[an optimally tuned hybrid] KH2PO4 (#43): calculated band gap = 9.93 eV [lab value: KH2PO4 (tetragonal paraelectric, I-42d): band gap = 7.6 eV]
[an optimally tuned hybrid with spin-orbit coupling] K2NiF4-type Rb2ZnF4: calculated band gap = 9.93 eV
[HSE06] Hf3As4P2S6 (#12): calculated band gap = 0.40 eV
[r²SCAN] Ca5Ir9B2Sb2 (#187): calculated band gap = 0.00 eV
[PBEsol] Rb2Pb2S3 (#199): calculated band gap = 1.46 eV
[PBE+U] Ba2NiSnO6 (#225): calculated band gap = 0.00 eV
[PBE] UPdP (#194): calculated band gap = 0.00 eV
[GW (G₀W₀@r2SCAN)] InTeF7 (#4), start: r²SCAN: calculated band gap = 7.24 eV
[HSE06] TlCd4AsSe4 (Imm2): calculated band gap = 0.79 eV
[HSE06] NaSr2LaTe4 (#6): calculated band gap = 1.38 eV
[DD-RSH-CAM with spin-orbit coupling] MgBe4TeSe4 (#4): calculated band gap = 4.20 eV
[DD-r2SCANH with spin-orbit coupling] monoclinic Y2O3 (#12): calculated band gap = 6.70 eV [lab value: Y2O3 (cubic, Ia-3): band gap = 5.6 eV]
[HSE06] YSbTe (#129): calculated band gap = 0.00 eV
[HSE06] Na2ScAgBi2 (#115): calculated band gap = 1.24 eV
[r²SCAN] calcite-type CrBO3: calculated band gap = 2.59 eV
[r²SCAN] CaFe2PtO6 (#15): calculated band gap = 1.59 eV
[HSE06] Cs2HgSe2 (#55): calculated band gap = 2.85 eV [lab value: optical gap = 3.0 eV (at an unstated temperature, by diffuse reflectance, on a powder)]
[HSE06] LuAgF4 (#8): calculated band gap = 4.59 eV
[GW (G₀W₀@r2SCAN)] Mg2NiH4 (#15): calculated band gap = 2.50 eV [lab value: band gap = 1.68 eV (low-temperature monoclinic, powder, resistivity and reflection)]
[HSE06] Ag2ZrCl6 (#163): calculated band gap = 3.39 eV
[evGW0] Rb2LiAlF6 (#166): calculated band gap = 12.75 eV
[PBE] Lu2CuSi3 (#69): calculated band gap = 0.00 eV
[an optimally tuned hybrid with spin-orbit coupling] RbLiMoO4 (#198): calculated band gap = 7.79 eV
[PBE] SnS2O7 (#4): calculated band gap = 4.41 eV
[r2SCAN+U] La2NiInO6 (P-1): calculated band gap = 0.31 eV
[HSE06] LaSeCl (Pnma): calculated band gap = 2.09 eV
[r²SCAN] rhombohedral Ni3C: calculated band gap = 0.00 eV
[r²SCAN] Cu2Mn2GeS5 (C2): calculated band gap = 1.24 eV
[HSEsol] WICl3 (#65): calculated band gap = 0.60 eV
[r²SCAN] ZrNi3H4 (P63mc): calculated band gap = 0.00 eV
[r²SCAN] CdPd3O4 (#223): calculated band gap = 0.00 eV
[DD-r2SCANH with spin-orbit coupling] LiBi2SbO6 (#15): calculated band gap = 4.84 eV